CaSr2BN3 (space group P4/mmm) was studied in r2SCAN, where its effective mass of electrons equals 0.32 mₑ.
Within PET-MAD-S 1.6 (machine-learned potential), ordered K0.5Na0.5ZnP (space group P4mm) is found to have an atomic volume of 21.0 Å³/atom.
Within r2SCAN, Ag2Al (space group Fm-3m) (remark: without LO-TO splitting) is found to have a highest-frequency Γ mode without LO–TO splitting of 260 cm-1.
AgBaAs (space group P-6m2) was studied in PET-OMAD-S (machine-learned potential), where its atomic volume equals 27.1 Å³/atom. Experimentally, AgBaAs (P63/mmc) has a volume of 27.32 Å³/atom (diffraction).